Calculated properties

PET-MAD-S 1.6 (machine-learned potential) run on TiZr3Nb2N6 (P-6m2) finished: formation enthalpy = -1.74 eV/atom
r2SCAN meta-GGA run on Mo2Si (I4/mcm) (remark: without LO-TO splitting) finished: highest phonon wavenumber at q = 0 (without LO–TO splitting) = 475 cm-1
PET-OMat-S (machine-learned potential) run on Sc2Ta3TiFe6 (I4mm) finished: mean atomic volume = 14.3 Å³ per atom
r2SCAN meta-GGA run on Nb2Mo (I4/mmm) finished: basal-plane ρλ = 5.657 10⁻¹⁶ Ω m², product of resistivity and electron mean free path along the c direction = 8.249 10⁻¹⁶ Ω m²
vdW-DF3-opt2 run on NaLiZnGeSe4 (Pc) finished: mean atomic volume = 25.5 Å³ per atom
HSE06 hybrid DFT run on BaSbBiO6 (P312) finished: formation enthalpy = -1.62 eV/atom
rVV10 run on MnSeF (P3m1), sheared by +2.25% between the [11-20] and [1-100] axes finished: lowest ω_opt(Γ) (< 0 if imaginary) = 122.3 cm-1
PET-OMat-S (machine-learned potential) run on RuCu8 (I4/mmm) finished: Hill shear modulus = 49.41 GPa, modulus of elasticity (Hill average) = 133.9 GPa, C11 = 233.8 GPa, C12 = 87.56 GPa, C13 = 141.4 GPa, C33 = 175.5 GPa
r2SCAN meta-GGA run on Al2S2Se (Imm2) (remark: without LO-TO splitting) finished: highest phonon wavenumber at q = 0 (without LO–TO splitting) = 447 cm-1
r2SCAN meta-GGA run on VRh3 (P63/mmc) finished: electronic density of states near the Fermi level (within about 0.2 eV) = 0.587 states/eV per atom
BEEF-vdW run on ordered Mg0.2Cd0.8Te (Imm2) finished: mean atomic volume = 36.8 Å³ per atom
MS-PBEl run on TiN (P63/mmc), initially wurtzite finished: mean atomic volume = 11.3 Å³ per atom; vs experiment: TiN (Fm-3m): volume = 9.49 Å³/atom (diffraction)
DFT (PBEsol) run on Sc3Co6CdIn2 (C2/m) finished: aggregate compressional wave velocity VP = 5.344 km s⁻¹, transverse sound velocity vt of the polycrystalline aggregate = 2.818 km s⁻¹, Debye characteristic temperature from elastic data = 386.9 K
HSE06 hybrid DFT run on Sc4La3BiO12 (P1) (remark: doubtful: it includes the strain energy of another functional's geometry) finished: mixing enthalpy with respect to Cc ScBiO3 and Cc ScLaO3 = 5.192 meV atom⁻¹
r2SCAN meta-GGA run on BaMg2Sb2 (I4/mmm) finished: Hill shear modulus = 16.87 GPa, modulus of elasticity (Hill average) = 43.87 GPa, C11 = 83.53 GPa, C12 = 11.12 GPa, C13 = 19.68 GPa
DFT (PBEsol) run on Ti2GeC (R3m) finished: mean atomic volume = 13.0 Å³ per atom